GGA-PBEsol gives the Pt-Ag-Cu-Al compound PtAgCuAl [P4_2/mmc] (remark: without LO-TO splitting) a highest zone-center phonon of 309 cm-1.

HISS gives TiSe3 (titanium selenide) [P2_1/m] a calculated band gap of 0.72 eV.

GGA-PBEsol gives BeZn3Se2Te2 [Pmm2] a calculated smallest direct gap of 1.337 eV.

vdW-DF-C09 predicts that Tl4IrO4 (thallium iridium oxide) [C2/m] has a magnetic moment of 0.27 μB/atom.

Experimentally, unstrained AgGaSe2 (I-42d) has a band gap of 1.83 eV. HSE gives AgGaSe2 (silver gallium selenide) [P-4m2] (uniaxial strain ∥ [110]: +0.8%) a calculated smallest direct gap of 0.921 eV.

GGA-PBEsol gives Mg3Sn3S2Se4 [P-3m1] (remark: without LO-TO splitting) a highest zone-center phonon of 315 cm-1.

r²SCAN predicts that the Sr-Au compound SrAu5 [P6/mmm] (using the SrPt5 cell parameters) has a mean distance to the nearest neighbour of 2.764 Å and a mean distance from the Au site to its first shell of neighbours of 2.700 Å.

GGA-PBEsol gives tetragonal SiS2 (shear strain of +2.25% between the [110] and [001] directions) an energy relative to the unstrained cell of 1.104 meV/atom and a shear stress of 0.725 GPa.

GGA-PBEsol predicts that SrAlGaB2O7 [R3] (-3% biaxial strain in the (0001) plane) has a lowest optical phonon at the zone centre (negative if imaginary) of -51.66 cm⁻¹.

GFN1-xTB (tight binding) predicts that rhombohedral graphite (C) ((0001)-plane biaxial strain: -2.4%) has an energy relative to the unstrained cell of 49.62 meV/atom and a mean in-plane stress, positive in tension of -40.85 GPa.

rVV10 gives Rb2PbSe2O8 [R-3m] (remark: doubtful: it includes the strain energy of another functional's geometry) a formation energy of -1.30 eV/atom.

In experiments on Li2O (Fm-3m), the volume is 8.26 Å³/atom (diffraction). r²SCAN+D3(BJ)-ATM gives Li2O (lithium oxide) [P4_2/mnm] a volume of 9.2 Å³/atom.